First-principles data

Q: What does PBEsol give for cubic diamond (C) (at 4 GPa)?
A: The cell volume per atom is 5.6 Å³/atom.
When C (Fd-3m) at ambient pressure is measured, the volume is 5.67 Å³/atom (303 K, diffraction).

Task: estimate the LDA result for Zr3Si3N8 (space group Pm) (remark: doubtful).
Answer: directionally averaged hole effective mass (harmonic mean) 1.830 m_0

Q: What does PET-MAD-S 1.6 (machine-learned potential) give for HfZrSe4 (space group Cmmm)?
A: The formation energy is -1.43 eV atom⁻¹.

Q: What does LDA give for ZnMg2CdS3Se (space group Cm, no. 8) (+2.4% biaxial strain in the (001) plane)?
A: The calculated bandgap energy is 1.66 eV.

Task: estimate the LDA result for Ta3NbP4 (space group Pmmm) (remark: doubtful: it includes the strain energy of another functional's geometry).
Answer: formation energy -0.55 eV atom⁻¹

Q: What does PBE+D3(BJ) give for SnSSe (space group C2/m, no. 12) (remark: doubtful)?
A: The ε(0) is 18.4.

Task: estimate the r2SCAN result for fluorite-type CuAl2 (at 10 GPa).
Answer: density of states within about 0.2 eV of the Fermi energy 0.258 states/eV per atom and average Fermi velocity 11.96 10⁵ m/s

Task: estimate the LAK result for Co5RuTaNb (space group Pmm2, no. 25).
Answer: density of states within about 0.2 eV of the Fermi energy 0.637 states/eV per atom

Q: What does rVV10 give for ZrTe2 (space group P6_3/mmc, no. 194)?
A: The D_calc is 5.993 g/cc, the mean NN distance is 2.956 Å, the a-axis length is 3.967 Å, the c-axis lattice parameter is 14.08 Å and the minimum Zr–neighbor distance d_min is 2.956 Å.
In the lab, ZrTe2 (P-3m1) shows a density of 6.38 g/cm³.

Q: What does PBEsol give for SnO2 (space group P3221) (remark: doubtful: it includes the strain energy of another functional's geometry)?
A: The formation energy is -1.36 eV atom⁻¹.
When SnO2 (rutile, P42/mnm) is measured, the formation enthalpy is -138.8 kcal/mol.

Task: estimate the PBEsol result for SnGe2O3 (space group I4/mmm).
Answer: wavenumber of the lowest-lying optical phonon at the Brillouin zone centre (negative if imaginary) -531.2 cm⁻¹

Task: estimate the PBEsol result for Bi2MnSr (space group I-4m2, no. 119) (+0.75% uniaxial strain along [110]).
Answer: max. atomic spin moment ms 3.721 Bohr magnetons, total energy per atom referenced to zero strain 0.370 meV atom⁻¹ and uniaxial stress σ (positive in tension) 0.611 GPa
Measurements on unstrained Bi2MnSr (I4/mmm) find an ordered moment of 3.75 μB (single crystal, for Mn, 10 K, single-crystal neutron diffraction).

Task: estimate the PBE+D3 result for Al2PAs (space group P-4m2, no. 115) (+1.5% shear strain between [001] and [110]).
Answer: total energy per atom referenced to zero strain 0.860 meV atom⁻¹ and shear stress component 0.841 GPa

Q: What does r2SCAN give for NbSiC2 (space group Pm, no. 6) (+3.6% biaxial strain in the (001) plane)?
A: The total energy per atom referenced to zero strain is 29.89 meV atom⁻¹ and the mean biaxial stress (tension positive) is 11.40 GPa.

Q: What does r2SCAN give for MgCaAsBr (space group Pmm2, no. 25)?
A: The electron effective mass is 0.23 m_0.

Q: What does PBE give for RhCo2 (space group I4/mcm, no. 140)?
A: The density of states within about 0.2 eV of the Fermi energy is 1.192 states/eV per atom, the spin polarisation in the vicinity of the Fermi level is -36.36 % and the max. atomic spin moment ms is 1.778 Bohr magnetons.

Task: estimate the PBE result for VZrC2 (space group P4/mmm).
Answer: density of states within about 0.2 eV of the Fermi energy 0.495 states/eV per atom, average Fermi velocity 3.916 10⁵ m/s, Voigt–Reuss–Hill shear modulus 170.7 GPa, VRH Young's modulus 414.4 GPa, elastic stiffness constant C11 460.1 GPa and elastic stiffness constant C12 148.7 GPa

Q: What does PBEsol give for BaSrSi4 (space group P2/m) (+1.5% biaxial strain in the (010) plane, other dimensions held)?
A: The mean NN distance is 2.690 Å, the shortest center-to-vertex distance in the Ba coordination polyhedron is 3.240 Å and the largest Ba–ligand distance in the first coordination shell is 3.280 Å.

Task: estimate the rVV10 result for GeScSb3S7 (space group P3m1, no. 156) (-3% uniaxial strain along [0001]).
Answer: avg. transverse strain εT 0.591 %

Q: What does r2SCAN give for MoIr6Si6 (space group P6/mmm, no. 191)?
A: The net magnetic moment μ is 0.17 μB/atom.

Q: What does PBE give for Ca3BAsO3 (space group P6_3/mmc, no. 194)?
A: The directionally averaged hole effective mass (harmonic mean) is 0.728 m_0, the Voigt–Reuss–Hill shear modulus is 42.51 GPa, the VRH Young's modulus is 104.2 GPa, the elastic stiffness constant C11 is 147.8 GPa and the elastic stiffness constant C12 is 41.72 GPa.

Q: What does PBE give for Ni16Ti6Ge7 (space group Fm-3m, no. 225)?
A: The cell volume per atom is 12.7 Å³/atom.

Q: What does r2SCAN give for Pt6GeAl (space group P4/mmm, no. 123) (at 1.5 GPa)?
A: The density of states within about 0.2 eV of the Fermi energy is 0.447 states/eV per atom.

Task: estimate the PBEsol+SOC result for Sn2GeSi (space group Pmm2, no. 25) (-0.75% biaxial strain in the (001) plane).
Answer: density of states within about 0.2 eV of the Fermi energy 0.069 states/eV per atom

Task: estimate the r²SCAN+D3(BJ) result for In6P5As (space group C222, no. 21) (-1.2% biaxial strain in the (001) plane).
Answer: directionally averaged hole effective mass (harmonic mean) 0.150 m_0

Task: estimate the PBE+D3(BJ) result for Mo3WTe8 (space group Pm, no. 6) (at 4 GPa).
Answer: largest W–ligand distance in the first coordination shell 2.839 Å and relative volume variation -5.999 %

Task: estimate the LDA result for Mn2AuIn (space group P4/mmm).
Answer: cell volume per atom 15.5 Å³/atom

Q: What does PBEsol give for Zn2CaP2 (space group P-3m1, no. 164) (-1.5% biaxial strain in the (10-10) plane)?
A: The calculated bandgap energy is 0.54 eV.

Task: estimate the r2SCAN result for TiW2HfO8 (space group P2/m, no. 10).
Answer: a-axis length 4.810 Å, cell parameter along the b axis 2.956 Å, c-axis lattice parameter 9.629 Å, D_calc 8.761 g/cc, mean NN distance 1.988 Å and cell angle beta (conventional cell) 91.41 deg

Task: estimate the HSE03 result for TiZrPb2O6 (space group P4mm, no. 99) (-3% uniaxial strain along [001]).
Answer: calculated smallest direct gap 3.909 eV

Q: What does LDA give for MoWN2 (space group Pmm2, no. 25) (+1% biaxial strain in the (010) plane, other dimensions held)?
A: The density of states within about 0.2 eV of the Fermi energy is 0.512 states/eV per atom, the average Fermi velocity is 5.583 10⁵ m/s, the total energy per atom referenced to zero strain is 4.673 meV atom⁻¹ and the mean biaxial stress (tension positive) is 8.513 GPa.

Task: estimate the PBE result for HCrO2 (space group Pnma).
Answer: calculated smallest direct gap 1.496 eV